First-principles data

Lu2HfO5 (space group Cmcm) was studied in r2SCAN+rVV10 (remark: doubtful: it includes the strain energy of another functional's geometry), where its formation energy equals -3.9 eV/atom.
K3AlP2 (space group Ibam, #72) ((001) plane strained biaxially by +2.4%) was studied in PBEsol, where its lowest q = 0 optical phonon frequency ν_opt (minus sign if imaginary) equals 59.18 cm⁻¹.
NbSnS2Se2 (space group P-6m2, #187) (P = 2 GPa) was studied in LDA, where its volume equals 20 Å³ per atom.
ordered TiSi0.5Ge0.5 (space group Pm, #6) was studied in AM05, where its DOS near EF (about ±0.4 eV) equals 0.495 states/eV per atom.
As measured, unstrained GeO2 (P42/mnm) has an electronic permittivity of 4.1 (in the basal plane). As measured, unstrained GeO2 (tetragonal, rutile, P42/mnm) has a refractive index of 2.05. Within PBEsol, rutile GeO2 (space group P42/mnm, #136) (-2% uniaxial deformation along [110]) is found to have a lowest q = 0 optical phonon frequency ν_opt (minus sign if imaginary) of 147.4 cm⁻¹, an average electronic part of the relative permittivity of 4.368 and a directionally averaged long-wavelength refractive index of 2.090.
Within HSE06, Li2Al2Te3Se (space group C2, #5) is found to have a Se–neighbour distance averaged over the 4 closest atoms of 2.497 Å and a Te–neighbour distance averaged over the 4 closest atoms of 2.692 Å.
Rb2K2SeS (space group Pmn21) (+1% biaxial strain in the (010) plane) was studied in HSE06, where its theoretical Eg (direct) equals 3.040 eV.
As measured, SiC (cubic, F-43m) at ambient pressure has a smallest direct gap of 6.0 eV (300 K). SiC (space group Imm2, #44) (P = 5 GPa) was studied in HSE06, where its theoretical Eg (direct) equals 2.550 eV.
Within vdW-DF-C09, W3V (space group Cmcm) (on the lattice of Nb3V) is found to have a theoretical bandgap energy of 0.0 eV.
Experimentally, Cu2ZnSiTe4 (I-42m) has a band gap of 1.47 eV (tetragonal). stannite Cu2ZnSiTe4 was studied in PBEsol+U, where its theoretical Eg (direct) equals 0.461 eV.
Within rVV10, MgAl2F8 (space group C2/m) is found to have a volume of 14 Å³ per atom.
Li2TlAsS4 (space group I-42m, #121) was studied in r2SCAN+rVV10, where its electron effective mass m* equals 0.85 m_0.
Within AM05, LiMg3Ge8 (space group R-3m, #166) is found to have a DOS near EF (about ±0.4 eV) of 0.193 states/eV per atom.
MgHg2Cd3S3Te3 (space group P31m, #157) was studied in HSE06, where its formation energy equals -0.6 eV/atom.
Cd2InPN4 (space group Pmn21, #31) (same cell size and shape as Mg2InPN4) was studied in r2SCAN (remark: doubtful), where its average electronic part of the relative permittivity equals 5.526 and its directionally averaged long-wavelength refractive index equals 2.351.
GeSi3 (space group Cc) (-1.5% uniaxial strain along [100]) was studied in r2SCAN, where its theoretical bandgap energy equals 0.0 eV.